DFT results

Co4GeSi3 in R3, no. 146, +2% axial strain in the [1-100] direction
functional: DFT-PBE
strain energy per atom: 3.477 meV/atom
uniaxial stress σ (positive in tension): 4.975 GPa

HO in P41212
functional: SevenNet-l3i5+D3(BJ) (machine-learned potential)
mean atomic volume: 8 Å³ per atom
observed: volume = 8.24 Å³/atom (diffraction)

SmPd2Ga2 in I4/mmm, no. 139, (110) biaxial strain, ε = +2%
functional: DFT (LDA)
mean atomic volume: 18 Å³ per atom
observed: unstrained SmPd2Ga2 (I4/mmm): volume = 18.52 Å³/atom (298 K, diffraction)

InNb2AsS4 in P-3m1, no. 164
functional: PET-OMat-S (machine-learned potential)
shear modulus (VRH average): 24.24 GPa
Young's modulus E in the Hill approximation: 65.22 GPa
elastic stiffness c11: 131.1 GPa
elastic stiffness c12: 56.97 GPa
elastic stiffness c13: 28.61 GPa
elastic stiffness c33: 142.0 GPa

TaWCo in P3m1
functional: EAM (force field)
mean atomic volume: 15 Å³ per atom

LiBaAs in P-6m2, no. 187, (0001) biaxial strain, ε = +1.2%
functional: SevenNet-l3i5 (machine-learned potential)
remark: without LO-TO splitting
top zone-centre optical mode: 300 1/cm

wurtzite indium phosphide
functional: DFT-PBEsol
shear modulus (VRH average): 32.20 GPa
Young's modulus E in the Hill approximation: 83.39 GPa
elastic stiffness c11: 114.3 GPa
elastic stiffness c12: 49.83 GPa
elastic stiffness c13: 37.45 GPa
observed: InP (F-43m): shear modulus = 33 GPa, Young's modulus = 89 GPa

MgSn2ZnO4 in Pm, no. 6
functional: MACE-MPA-0 (machine-learned potential)
lowest ω_opt(Γ) (< 0 if imaginary): 39.66 1/cm

TiMoN in I4_1md, no. 109
functional: DFT (r2SCAN)
theoretical E_gap: 0.0 eV

gamma-CuI in F-43m
functional: DFT (LDA)
hole conductivity effective mass (directional harmonic mean): 0.364 mₑ
shear modulus (VRH average): 13.83 GPa
Young's modulus E in the Hill approximation: 38.61 GPa
elastic stiffness c11: 72.27 GPa
elastic stiffness c12: 56.71 GPa
observed: hole mass = 1.4 m_e (from emission band temperature shift, exciton-electron collision emission), C11 = 45.1 GPa (sphalerite), C12 = 30.7 GPa (sphalerite)

YScAlN3 in P3m1, no. 156
functional: DFT (r2SCAN)
formation energy from the elements: -1.7 eV atom⁻¹

wurtzite zinc oxide in P6_3mc, no. 186
functional: PBE0@PBE
theoretical E_gap: 3.3 eV
observed: band gap = 3.3 eV (adamantine, 300 K)